[r2SCAN+rVV10] hexagonal AgCoO2(0001)/rhombohedral InF3(01-12): interface dipole = -1.54 eV
[r2SCAN + spin-orbit coupling] hexagonal GaMnPt: orbital moments (spins along c, Mn) = 0.026 μB, orbital moments (spins along c, Pt) = 0.029 μB, orbital moments (spins along c, Ga) = -0.002 μB, orbital moments (spins along a, Mn) = 0.006 μB, orbital moments (spins along a, Pt) = 0.028 μB, orbital moments (spins along a, Ga) = -0.002 μB
[r2SCAN+U] F12FeK6 (R-3, rhombohedral): hole mass (in the ab plane) = 42 m_e
[r2SCAN+rVV10] AtCl3 (Cmc21, orthorhombic): rms displacement at 298 K (At, a) = 0.163 Å, rms displacement at 298 K (At, b) = 0.146 Å, rms displacement at 298 K (At, c) = 0.141 Å, rms displacement at 298 K (Cl, a) = 0.232 Å, rms displacement at 298 K (Cl, b) = 0.170 Å, rms displacement at 298 K (Cl, c) = 0.177 Å
[r2SCAN] AuGa (Cmcm), 197Au Mössbauer spectrum: quadrupole splitting (Au) = 2.87 mm/s, field gradient Vzz (Au) = 25.9 ×10²¹ V/m², field gradient's asymmetry (Au) = 0.51
[r2SCAN+rVV10] Br6PaPu (C2/m, monoclinic): electrons per atom (filled shells, Pa 6d) = 2.0, electrons per atom (filled shells, Pa 5f) = 2.0, band centre from the Fermi level (filled shells, Pa 5f) = -1.39 eV, electrons per atom (filled shells, Pu 6d) = 1.5, electrons per atom (filled shells, Pu 5f) = 5.7, band centre from the Fermi level (filled shells, Pu 5f) = -0.69 eV
[r2SCAN + spin-orbit coupling] CoCr2Rh9 (P4/mmm, tetragonal): orbital moments (spins along c, Cr) = 0.009 μB, orbital moments (spins along a, Cr) = 0.007 μB
[r2SCAN+rVV10] CdHg2Se2Te (Cmc21, orthorhombic): field gradient Vzz (Hg) = -1.52 ×10²¹ V/m², field gradient's asymmetry (Hg) = 0.72, quadrupole coupling size (Hg) = 14.2 MHz, highest NQR line (Hg) = 7.70 MHz
[r2SCAN with HSE06 band edges] collinsite (Ca2Mg(PO4)2·2H2O), Mg-site vanadium: zero phonon line (electron capture at charge +1) = 3.89 eV
[r2SCAN] Hf6IrAl2 (P-62m): field gradient Vzz (Ir) = 50.6 ×10²¹ V/m², field gradient's asymmetry (Ir) = 0.00, quadrupole coupling size (Ir) = 999 MHz, highest NQR line (Ir) = 499 MHz
[HSE06 + spin-orbit coupling] GePtS3 (C2/m, monoclinic): undoped conductivity over relaxation time (900 K) = 1.8e-05 ×10¹⁸ per Ω m s
[r2SCAN] Ir3MnSc2 (P63/mmc, hexagonal): field gradient Vzz (Ir) = -24.5 ×10²¹ V/m², field gradient's asymmetry (Ir) = 0.63, quadrupole coupling size (Ir) = 484 MHz, highest NQR line (Ir) = 258 MHz
[r2SCAN + spin-orbit coupling] Al3TiZr2 (P63/mmc, hexagonal): orbital moments (spins along c, Ti) = -0.018 μB, orbital moments (spins along a, Ti) = -0.020 μB
[r2SCAN] ordered CuAlTe0.5Se1.5 (C2, monoclinic): rms displacement at 298 K (Te, a) = 0.100 Å, rms displacement at 298 K (Te, b) = 0.093 Å, rms displacement at 298 K (Te, c) = 0.096 Å, rms displacement at 298 K (Se, a) = 0.094 Å, rms displacement at 298 K (Se, b) = 0.096 Å, rms displacement at 298 K (Se, c) = 0.095 Å
[r2SCAN] CaLaIr2Ga (Imm2), 193Ir Mössbauer spectrum: quadrupole splitting (Ir) = -6.30 mm/s, field gradient Vzz (Ir) = -38.2 ×10²¹ V/m², field gradient's asymmetry (Ir) = 0.66
[r2SCAN with HSE06 band edges] pseudowollastonite-type BaGeO3 (C2/c, monoclinic), Ge-site Co, 8f site, fractional coordinates 0.12, 0.46, 0.25: transition level above valence band (+2/+1) = 0.37 eV
[r2SCAN with HSE06 band edges] O4SnTi (Cm, monoclinic), O-site Cl, Wyckoff site 2a, (x, y, z) = (0.12, 0, 0.78), atomic chemical potentials minimizing the defect formation energy (remark: further charges may be stable): formation energy with Fermi level in mid gap = 0.65 eV
[HSE06] rhombohedral AlLaO3 (R-3c, rhombohedral), interstitial H next to interstitial H: transition level above valence band (+2/0) = 3.37 eV, transition level below conduction band (+2/0) = 2.10 eV, transition level above valence band (0/-2) = 5.40 eV, transition level below conduction band (0/-2) = 0.06 eV
[r2SCAN+rVV10] LiTe3 (P-3c1, trigonal): volume = 29.1 Å³ per atom; vs measured: volume 29.25 Å³/atom (diffraction)
[r2SCAN+rVV10] AuBaScSeTe2 (Cmcm, orthorhombic): field gradient's asymmetry (Ba) = 0.17, field gradient Vzz (Au) = -3.17 ×10²¹ V/m², field gradient's asymmetry (Au) = 0.35
[r2SCAN] GeLi2S4Zn (Pc, monoclinic): vibrational free energy (298 K) = 9 meV/atom
[r2SCAN] AgO3Pt (Fd-3m, cubic): universal anisotropy index = 0.30
[HSE06] BiNa3Pm2Se6 (C2/m, monoclinic) (remark: 4f levels left out): calculated band gap with spin-orbit coupling = 2.62 eV, calculated least direct gap with spin-orbit coupling = 2.71 eV
[r2SCAN] Mg2O6SnTi (R3, rhombohedral): electron polaron mass = 4.2 m_e
[r2SCAN+U] Fr2O12SrV4 (P4/mmm, tetragonal), at a temperature of 300 K: lattice thermal conductivity (a) = 1.2 W/(m K), lattice thermal conductivity (b) = 1.2 W/(m K), lattice thermal conductivity (c) = 1.5 W/(m K)
[HSE06 + spin-orbit coupling] Ag2O3 (Fdd2, orthorhombic): undoped Seebeck coefficient (a, 900 K) = -755 μV/K, undoped Seebeck coefficient (b, 900 K) = -760 μV/K, undoped Seebeck coefficient (c, 900 K) = -742 μV/K
[r2SCAN] Cr2IrRh6 (C2/m, monoclinic): mean spins by Hirshfeld partitioning (Cr) = 2.65 μB
[r2SCAN+U] Fe2MnO24P6Sb2 (R-3, rhombohedral), at a temperature of 300 K: median free path (heat carriers) = 1.9 nm, median lifetime (heat carriers) = 1.0 ps
[HSE06] Na3CmF8 (I4/mmm): calculated band gap = 0.93 eV
[r2SCAN] IrLi (P-6m2, hexagonal): quadrupole coupling size (Ir) = 463 MHz, highest NQR line (Ir) = 231 MHz
[r2SCAN] V2MnCoIr2Al2 (P-4m2): universal anisotropy index = 1.6
[r2SCAN + spin-orbit coupling] NbNiTe5 (Cmcm), electrons (remark: The undoped crystal's own electrons and holes change the coefficient by 10 μV/K or more up to 10²⁰ per cm³ at 300 K, up to 10²⁰ at 600 K and up to 10²¹ at 900 K, and the second set's often at heavier doping and lower temperature too. Those values hang on the overlap, and on giving electrons and holes the same relaxation time. r2SCAN can close a real gap. HSE06 gives these bands no gap): Seebeck coefficient at 300 K (doping 1e+18 per cm³) = -1 μV/K, Seebeck coefficient at 300 K (doping 1e+19 per cm³) = -1 μV/K, Seebeck coefficient at 300 K (doping 1e+21 per cm³) = 1 μV/K